Compound	Space group	System	Theory	Remark	E_f [eV per atom]	measured
Be₃Pb₃S₂Se₄	P4mm	-	DFT (PBE)	-	-0.26	-
CoMnP	P6̄2m	input structure: Amm2 (No. 38)	DFT (PBE)	doubtful: it includes the strain energy of another functional's geometry	-0.58	-
NbSe₆Sn₂	C2/m	-	r²SCAN+rVV10	doubtful: it includes the strain energy of another functional's geometry	-0.56	-
Ag₂GeK₂O₆Si	C2	-	DFT (PBEsol)	-	-1.56	-
Au₂GeS₃	Fdd2	-	DFT (PBEsol)	-	-0.10	-
GeN₄Si₂	Cc	-	r2SCAN meta-GGA	doubtful: it includes the strain energy of another functional's geometry	-0.81	-
HfNbO₈Zr₂	Pmm2	-	DFT (PBEsol)	-	-3.29	-
C₅Si₃Ti₂	P3m1	-	DFT-LDA	doubtful: it includes the strain energy of another functional's geometry	-0.16	-
SnMgO2	P4mm	-	rev-vdW-DF2	-	-1.93	-
Al₂In₂PSb₃	Pmm2	-	DFT (PBEsol)	-	-0.13	-
W3Ag	Pm-3m	-	DFT (PBE)	-	0.53	-
ZrNiGe2Si2	C2	-	MACE-MPA-0 (machine-learned potential)	-	-0.14	-
Mn3CuO4	R-3m	-	DFT (PBEsol)	-	-1.10	-
LaPd₂Sn	P4/mmm	-	PET-MAD-S 1.6 (machine-learned potential)	-	-0.70	-
HfO₆SiSn	P1	-	DFT (PBE)	doubtful: it includes the strain energy of another functional's geometry	-2.41	-
GePt₂Si₃Ti₂	Pm	-	r²SCAN+rVV10	doubtful: it includes the strain energy of another functional's geometry	-0.55	-
Si₄TiV	Amm2	-	DFT (PBE)	doubtful: it includes the strain energy of another functional's geometry	-0.41	-
Sc6AlN7	R-3m	-	optB86b-vdW	doubtful: it includes the strain energy of another functional's geometry	-2.03	-
BaMgO₇S₂	Ama2	-	DFT (PBE)	-	-1.70	-
VSiC2	P63mc	-	DFT (PBE)	doubtful: it includes the strain energy of another functional's geometry	0.07	-
BaSrNF	R3m	-	DFT (PBE)	doubtful: it includes the strain energy of another functional's geometry	-1.75	-
CaSi2	I41/amd	-	DFT-LDA	-	-0.49	CaSi2 (R-3m): formation enthalpy = -113 kJ/mol (give or take 0.017, at 298 K, from vapour pressures by Knudsen effusion)
S₄Ta₃	P6₃/m	-	revPBE	doubtful: it includes the strain energy of another functional's geometry	-0.92	-
ordered As₂S₁.₅Te₁.₅	C2/m	-	r²SCAN+D3(BJ)	-	0.00	-